Computed values

Task: estimate the PBEsol0 result for CdZnSSe (P3m1).
Answer: calculated largest eigenvalue gap in the neighborhood of the Fermi level 2.300 eV and calculated highest occupied to lowest unoccupied eigenvalue gap 2.300 eV
When Cd0.5Zn0.5S0.5Se0.5 (wurtzite, P63mc) is measured, the band gap is 2.43 eV (film, 300 K, optical transmission).

Task: estimate the TASK result for LuScCu2O2Se2 (P4mm).
Answer: calculated largest eigenvalue gap in the neighborhood of the Fermi level 1.986 eV and calculated highest occupied to lowest unoccupied eigenvalue gap 1.986 eV

Task: estimate the B1WC result for Ca4TiN4 (P-1).
Answer: calculated largest eigenvalue gap in the neighborhood of the Fermi level 2.535 eV and calculated highest occupied to lowest unoccupied eigenvalue gap 2.535 eV

Task: estimate the hybrid DFT (HSE06) result for GeSi2N4 (P21/m).
Answer: calculated largest eigenvalue gap in the neighborhood of the Fermi level 5.318 eV and calculated highest occupied to lowest unoccupied eigenvalue gap 5.318 eV

Task: estimate the DFT-PBEsol result for fluorine incorporated on the oxygen sublattice (site 1 of 3) in Ruddlesden–Popper K2SrTa2O7 (1 in every 14 substituted).
Answer: calculated largest eigenvalue gap in the neighborhood of the Fermi level 2.553 eV and calculated highest occupied to lowest unoccupied eigenvalue gap 0.000 eV
Measurements on undoped K2SrTa2O7 (I4/mmm) find a band gap of 3.8 eV (powder, diffuse reflectance).

Task: estimate the r2SCAN+D3(BJ) result for a neutral Sc interstitial in BaScCuTe3 (Cmcm) (36-atom cell) (remark: doubtful: the moment doesn't fit the electron count, so bands are partly filled on this k-mesh).
Answer: calculated largest eigenvalue gap in the neighborhood of the Fermi level 0.208 eV and calculated highest occupied to lowest unoccupied eigenvalue gap 0.000 eV

Q: What does PBEsol+D3(BJ) give for tellurium incorporated on the selenium sublattice in CaSeO4 (Cmce) (1 in every 4 substituted)?
A: The calculated largest eigenvalue gap in the neighborhood of the Fermi level is 3.077 eV and the calculated highest occupied to lowest unoccupied eigenvalue gap is 3.077 eV.

Q: What does DD-r2SCANH give for Zn substituting for Ag in Ag2PtF6 (R-3) (1 in 8)?
A: The calculated largest eigenvalue gap in the neighborhood of the Fermi level is 2.809 eV, the total spin magnetic moment of the cell is 1 μB and the largest on-site spin moment is 0.254 μB.

Task: estimate the hybrid DFT (HSE06) result for S substituting for O in delafossite CuInO2 (R-3m) (3.12% S).
Answer: calculated largest eigenvalue gap in the neighborhood of the Fermi level 1.711 eV and calculated highest occupied to lowest unoccupied eigenvalue gap 1.711 eV

Task: estimate the PBEsol0 result for calcium incorporated on the magnesium sublattice in geikielite (MgTiO3) (1 in every 14 substituted).
Answer: calculated largest eigenvalue gap in the neighborhood of the Fermi level 6.137 eV and calculated highest occupied to lowest unoccupied eigenvalue gap 6.137 eV
In experiments on undoped MgTiO3 (geikielite, R-3), the band gap is 3.7 eV.

Q: What does hybrid DFT (HSE06) give for potassium incorporated on the calcium sublattice in CaF2 (Fm-3m) (K doping level: 25%)?
A: The calculated largest eigenvalue gap in the neighborhood of the Fermi level is 8.264 eV, the calculated highest occupied to lowest unoccupied eigenvalue gap is 0.000 eV, the total spin magnetic moment of the cell is 1 μB and the largest on-site spin moment is 0.122 μB.
Measurements on undoped CaF2 (Fm-3m) find a band gap of 12.0 eV.

Q: What does RS-DDH give for a neutral S vacancy (site 3 of 4) in Mg2Zn3S4Se (Cm) (30-atom cell)?
A: The calculated largest eigenvalue gap in the neighborhood of the Fermi level is 3.345 eV and the calculated highest occupied to lowest unoccupied eigenvalue gap is 3.345 eV.

Task: estimate the PBE0-1/3 result for Ge substituting for C in AgNCO (P21/m) (1 in 8).
Answer: calculated largest eigenvalue gap in the neighborhood of the Fermi level 4.654 eV and calculated highest occupied to lowest unoccupied eigenvalue gap 4.654 eV

Task: estimate the DFT-PBEsol result for zinc incorporated on the sodium sublattice (site 1 of 2) in Na2Te2O7 (Imma) (1 in every 8 substituted).
Answer: calculated largest eigenvalue gap in the neighborhood of the Fermi level 0.580 eV and calculated highest occupied to lowest unoccupied eigenvalue gap 0.000 eV

Task: estimate the vdW-DF2 result for neutral selenium on the beryllium site (site 2 of 2) in Be3ZnS2Se2 (Cmm2) (supercell of 32 atoms).
Answer: calculated largest eigenvalue gap in the neighborhood of the Fermi level 1.217 eV and calculated highest occupied to lowest unoccupied eigenvalue gap 1.217 eV

Task: estimate the hybrid DFT (HSE06) result for Na4BrI3 (Pm-3m).
Answer: calculated largest eigenvalue gap in the neighborhood of the Fermi level 4.806 eV and calculated highest occupied to lowest unoccupied eigenvalue gap 4.806 eV

Task: estimate the TM result for Ba2AuN (R-3m).
Answer: calculated largest eigenvalue gap in the neighborhood of the Fermi level 0.569 eV and calculated highest occupied to lowest unoccupied eigenvalue gap 0.569 eV

Task: estimate the hybrid DFT (HSE06) result for P substituting for S (5-fold site) in CsLiMgS2 (C2/m) (1 in 12).
Answer: calculated largest eigenvalue gap in the neighborhood of the Fermi level 1.792 eV, calculated highest occupied to lowest unoccupied eigenvalue gap 1.622 eV, total spin magnetic moment of the cell 1 μB and largest on-site spin moment 0.506 μB

Task: estimate the hybrid DFT (HSE06) result for a neutral Se-on-S antisite in Rb2As2SSe3 (P1) (32-atom cell).
Answer: calculated largest eigenvalue gap in the neighborhood of the Fermi level 2.252 eV and calculated highest occupied to lowest unoccupied eigenvalue gap 2.252 eV

Q: What does r2SCAN+D3(BJ)-ATM give for NaScS2 (R-3m)?
A: The calculated largest eigenvalue gap in the neighborhood of the Fermi level is 2.030 eV and the calculated highest occupied to lowest unoccupied eigenvalue gap is 2.030 eV.

Task: estimate the hybrid DFT (HSE06) result for Ba2AgO6I (R-3).
Answer: calculated largest eigenvalue gap in the neighborhood of the Fermi level 2.026 eV and calculated highest occupied to lowest unoccupied eigenvalue gap 2.026 eV

Task: estimate the DD-RSH-CAM result for AgIn4AlTe8 (P-42m).
Answer: calculated largest eigenvalue gap in the neighborhood of the Fermi level 1.379 eV and calculated highest occupied to lowest unoccupied eigenvalue gap 1.379 eV

Q: What does AM05 give for Ruddlesden-Popper K3Ni2F7 (remark: not the ground state; doubtful)?
A: The calculated largest eigenvalue gap in the neighborhood of the Fermi level is 1.584 eV.

Task: estimate the r2SCAN+rVV10 result for thortveitite-type Sc2Si2O7.
Answer: calculated largest eigenvalue gap in the neighborhood of the Fermi level 4.972 eV and calculated highest occupied to lowest unoccupied eigenvalue gap 4.972 eV

Q: What does hybrid DFT (HSE06) give for Sn substituting for As in H2CuFe2As2O10 (P-1) (1 in 4) (remark: not the ground state; doubtful)?
A: The calculated largest eigenvalue gap in the neighborhood of the Fermi level is 1.165 eV, the calculated highest occupied to lowest unoccupied eigenvalue gap is 1.123 eV, the total spin magnetic moment of the cell is 17 μB and the largest on-site spin moment is 4.254 μB.

Q: What does mBJ give for K4H3F (Pm-3m)?
A: The calculated largest eigenvalue gap in the neighborhood of the Fermi level is 6.555 eV and the calculated highest occupied to lowest unoccupied eigenvalue gap is 6.555 eV.

Q: What does hybrid DFT (HSE06) give for SnGe3Te4 (Pm)?
A: The calculated largest eigenvalue gap in the neighborhood of the Fermi level is 0.605 eV and the calculated highest occupied to lowest unoccupied eigenvalue gap is 0.605 eV.

Q: What does DD-r2SCANH give for the neutral oxygen vacancy in K3WO3F3 (R3) (supercell of 30 atoms) (remark: doubtful)?
A: The calculated largest eigenvalue gap in the neighborhood of the Fermi level is 4.704 eV.
Measurements on undoped K3WO3F3 (phase not stated) find a band gap of 4.3 eV (single crystal, inter-band transition energy).

Q: What does PBE0-1/3 give for Ba2ZnO3 (C2/c)?
A: The calculated largest eigenvalue gap in the neighborhood of the Fermi level is 5.912 eV and the calculated highest occupied to lowest unoccupied eigenvalue gap is 5.912 eV.

Task: estimate the DD-PBE0 result for the neutral titanium vacancy in TiS2 (I4/m) (supercell of 36 atoms).
Answer: calculated largest eigenvalue gap in the neighborhood of the Fermi level 1.073 eV and calculated highest occupied to lowest unoccupied eigenvalue gap 1.073 eV
In the lab, undoped TiS2 (1T, P-3m1) shows a band gap of 0.17 eV.

Q: What does DSH give for lutetium incorporated on the titanium sublattice in ramsdellite TiO2 (Pnma) (1 in every 8 substituted)?
A: The calculated largest eigenvalue gap in the neighborhood of the Fermi level is 3.882 eV, the calculated highest occupied to lowest unoccupied eigenvalue gap is 3.882 eV, the total spin magnetic moment of the cell is 1 μB and the largest on-site spin moment is 0.753 μB.
In experiments on TiO2 (TiO2(B)), the band gap is 3.0 eV (n-type).

Q: What does RS-DDH give for GaAlN2 (P4/nmm)?
A: The calculated largest eigenvalue gap in the neighborhood of the Fermi level is 3.536 eV and the calculated highest occupied to lowest unoccupied eigenvalue gap is 3.536 eV.